Computed values

In experiments on NdNbO4 (C2/c), the volume is 13.14 Å³/atom (diffraction).
Q: What does r2SCAN give for fergusonite neodymium orthoniobate?
A: The mean atomic volume is 13 Å³/atom.

Task: estimate the r2SCAN+rVV10 result for orthorhombic BaCa2Br6 (#62).
Answer: ρ 3.75 g cm⁻³, energy above the convex hull of competing phases 14 meV per atom and E_coh 4.09 eV/atom